NaSbSe2 (R-3m, No. 166); r2SCAN meta-GGA (remark: without LO-TO splitting); top optical phonon 193 cm⁻¹
actinium gallium fluoride AcGaF6 (R-3m, No. 166), at 12 GPa; DFT (PBEsol) (remark: without LO-TO splitting); top optical phonon 634 cm⁻¹
intermetallic Ru3Zn (P-6m2, No. 187); HSE06 hybrid DFT (remark: doubtful: differences from other cells or methods may come from unequal k-meshes, smearings or other settings; without LO-TO splitting); top optical phonon 285 cm⁻¹
SrCdBiF (P4/nmm), -1% uniaxial strain along [110]; PET-OMat-S (machine-learned potential) (remark: without LO-TO splitting); top optical phonon 217 cm⁻¹
InGa2AlAs4 (Pmm2), -0.8% biaxial strain in the (001) plane; r2SCAN meta-GGA (remark: without LO-TO splitting); top optical phonon 378 cm⁻¹
In2BN2As (P3m1); PET-OMat-S (machine-learned potential) (remark: without LO-TO splitting); top optical phonon 1108 cm⁻¹
PbSnSeTe (R-3m, No. 166); rev-vdW-DF2 (remark: without LO-TO splitting); top optical phonon 140 cm⁻¹
calcium cadmium zinc selenide CaCd2ZnSe4 (R3m, No. 160), at 4 GPa; r2SCAN meta-GGA (remark: without LO-TO splitting); top optical phonon 285 cm⁻¹
lead magnesium tin telluride Pb2MgSnTe4 (R3m, No. 160), +2% biaxial strain in the (11-20) plane, other dimensions held; r2SCAN meta-GGA (remark: without LO-TO splitting); top optical phonon 193 cm⁻¹
Ca6ZrSe2S6 (Fm-3m); r2SCAN meta-GGA (remark: without LO-TO splitting); top optical phonon 300 cm⁻¹
scandium cobalt silicide ScCoSi (P4/nmm, No. 129), on the lattice of LuCoSi; DFT (PBEsol) (remark: without LO-TO splitting); top optical phonon 361 cm⁻¹
intermetallic CrNi2Ag (P4/mmm, No. 123), at 10 GPa; r2SCAN meta-GGA (remark: without LO-TO splitting); top optical phonon 328 cm⁻¹
Li3WO3F3 (R3, No. 146); r2SCAN meta-GGA (remark: without LO-TO splitting); top optical phonon 949 cm⁻¹
CuGa2AsS2 (I-4m2, No. 119), +1% uniaxial strain along [100]; PET-MAD-S 1.6+D3(BJ) (machine-learned potential) (remark: without LO-TO splitting); top optical phonon 339 cm⁻¹
MgNb2O6 (magnesium niobate) (C2/m, No. 12); r2SCAN meta-GGA (remark: without LO-TO splitting); top optical phonon 871 cm⁻¹ [experiment: MgNb2O6 (Pbcn): highest zone-centre phonon 906.8 cm⁻¹ (powder, doped, Raman)]
intermetallic LuScZnIn (I4/mmm, No. 139), -3% biaxial strain in the (110) plane; DFT (PBEsol) (remark: without LO-TO splitting); top optical phonon 215 cm⁻¹
cesium potassium gold phosphide CsKAuP (P21/m, No. 11), at 2 GPa; DFT (PBEsol) (remark: without LO-TO splitting); top optical phonon 327 cm⁻¹
Sr2SiGeO6 (P21, No. 4), on the lattice of Ba2SiGeO6; DFT (PBEsol) (remark: without LO-TO splitting); top optical phonon 979 cm⁻¹
GaAl2B2N5 (Cm, No. 8), +3.6% shear strain between [001] and [010]; r2SCAN meta-GGA (remark: without LO-TO splitting); top optical phonon 1012 cm⁻¹
potassium lead iridium hydride KPbIrH6 (F-43m, No. 216); HSE06 hybrid DFT (remark: without LO-TO splitting); top optical phonon 2033 cm⁻¹
LiInSe2 (P-4m2); DFT (PBEsol) (remark: without LO-TO splitting); top optical phonon 354 cm⁻¹
AlAs (aluminum arsenide) (Pa-3, No. 205), on the lattice of GaAs; GFN1-xTB (tight binding) (remark: without LO-TO splitting); top optical phonon 311 cm⁻¹ [experiment: unstrained AlAs (zinc blende, F-43m): highest zone-centre phonon 363 cm⁻¹ (Raman)]
francium potassium fluoride FrKF2 (R-3m, No. 166), -3.6% biaxial strain in the (0001) plane, other dimensions held; DFT (PBEsol) (remark: without LO-TO splitting); top optical phonon 265 cm⁻¹
ordered Ta0.25Nb0.75 (P2/m, No. 10); DFT (PBEsol) (remark: without LO-TO splitting); top optical phonon 207 cm⁻¹
HfSn2S5Se (Cm, No. 8); r2SCAN+D3(BJ) (remark: without LO-TO splitting); top optical phonon 333 cm⁻¹
Y2O2Te (yttrium oxytelluride) (I4/mmm, No. 139), +0.8% biaxial strain in the (110) plane; DFT (PBEsol) (remark: without LO-TO splitting); top optical phonon 520 cm⁻¹
calcium manganese arsenide CaMn2As2 (P-3m1, No. 164); PET-OMat-S (machine-learned potential) (remark: not the ground state; without LO-TO splitting); top optical phonon 274 cm⁻¹
magnesium mercury zinc sulfide Mg2HgZn3S6 (P3m1, No. 156); DFT (PBEsol) (remark: without LO-TO splitting); top optical phonon 391 cm⁻¹
BeZnGe2As4 (I-4, No. 82), +0.5% uniaxial strain along [110]; SevenNet-l3i5+D3(BJ) (machine-learned potential) (remark: without LO-TO splitting); top optical phonon 514 cm⁻¹
Al3N2P (P3m1, No. 156), +4.5% shear strain between [0001] and [11-20]; SevenNet-0 (machine-learned potential) (remark: without LO-TO splitting); top optical phonon 718 cm⁻¹
RhAl6Ge2 (P-62m); PET-OMAD-S (machine-learned potential) (remark: without LO-TO splitting); top optical phonon 332 cm⁻¹
Mn3HgSe2Te2 (P3m1, No. 156); r2SCAN meta-GGA (remark: not the ground state; without LO-TO splitting); top optical phonon 222 cm⁻¹